First-principles data

Formula  Symmetry  System  Functional  Volume [Å³/atom]  measured
Ni<sub>9</sub>Ga<sub>2</sub>Ge  P-3m1, no. 164  -  PBEsol  11  -
chalcopyrite zinc tin nitride  -  -  PBEsol  13  -
rutile iridium(IV) oxide  -  -  PET-MAD-S 1.6 (machine-learned potential)  11  volume 10.68 Å³/atom (diffraction)
Li<sub>3</sub>Cl<sub>2</sub>At  Imm2, no. 44  -  HSE06  25  -
ScCuO<sub>2</sub>  C2/m, no. 12  -  LDA+U  12  ScCuO2 (P63/mmc): volume 12.74 Å³/atom (290 K, diffraction)
Nb<sub>5</sub>Si  Cmmm, no. 65  -  PET-OMAD-S (machine-learned potential)  17  -
wurtzite Si<sub>0.5</sub>Ge<sub>0.5</sub>  -  under 6 GPa  SevenNet-0 (machine-learned potential)  21  -
Ti<sub>2</sub>Ni  I4/mmm, no. 139  (001)-plane biaxial strain: -1.2%  PET-OMAD-S (machine-learned potential)  14  unstrained Ti2Ni (Fd-3m): volume 15.11 Å³/atom (diffraction)
BaAgZn2  R3m  -  HISS  27  -
Ti<sub>3</sub>W<sub>2</sub>Al  P4/mmm, no. 123  -  r2SCAN  16  -
Pb<sub>2</sub>SnS<sub>3</sub>  Pmmn, no. 59  -  r2SCAN  27  -
Rb<sub>2</sub>ScInI<sub>4</sub>Br<sub>2</sub>  P-1, no. 2  -  PBEsol  40  -
LiSe<sub>8</sub>  C2/m, no. 12  -  BEEF-vdW  28  -
CoIrNi<sub>2</sub>Cu<sub>8</sub>  I4/mmm, no. 139  -  SevenNet-l3i5 (machine-learned potential)  12  -
VPt3  Pm-3m  +3% uniaxial strain along [001]  HISS  15  unstrained VPt3 (Pm-3m): volume 14.59 Å³/atom (diffraction)
wurtzite boron monophosphide  P6<sub>3</sub>mc, no. 186  -  PBEsol  12  BP (F-43m): volume 11.77 Å³/atom (diffraction)
Y2ZrRh3  P-3m1  -  N12  19  -
Mn<sub>2</sub>Ge  P6<sub>3</sub>/mmc, no. 194  -  MACE-MPA-0 (machine-learned potential)  13  -
alpha-elemental tin  Fd-3m, no. 227  -  MS1  35  volume 34.19 Å³/atom (diffraction)
Y3Zr  Pmm2  -  PET-OMAD-S (machine-learned potential)  28  -
InZrCu<sub>4</sub>  F-43m, no. 216  -  HSE06  15  -
IrSbTe  P213  -  r2SCAN  22  -
scheelite SrWO4  I41/a  -  MACE-MPA-0 (machine-learned potential)  15  -
Zr<sub>2</sub>Zn<sub>3</sub>Al  Pmm2, no. 25  -  SG4  17  -
AlNbO<sub>4</sub> (aluminum orthoniobate)  Cmmm, no. 65  (100)-plane biaxial strain: +2%  PBEsol  11  -
NbW<sub>2</sub>TiC<sub>4</sub>  Cmm2, no. 35  -  HSE06  11  -
ordered Mg<sub>0.5</sub>Hg<sub>0.5</sub>O  R-3m, no. 166  +2.4% [0001] uniaxial strain  r2SCAN  14  -
SrZnO<sub>2</sub> (strontium zincate)  P3<sub>1</sub>21, no. 152  -  rigid-ion Morse (force field)  15  SrZnO2 (Pnma): volume 13.90 Å³/atom (diffraction)
B2 PdAl  -  -  EAM (force field)  16  -
ScTaAg<sub>8</sub>  P4/m, no. 83  -  WC  17  -
AgHgSc<sub>2</sub>Au<sub>4</sub>Si<sub>4</sub>  Imm2, no. 44  -  PET-MAD-S 1.6 (machine-learned potential)  18  -
beta-trisilicon tetranitride  P6<sub>3</sub>/m, no. 176  -  MS1  10  volume 10.42 Å³/atom (diffraction)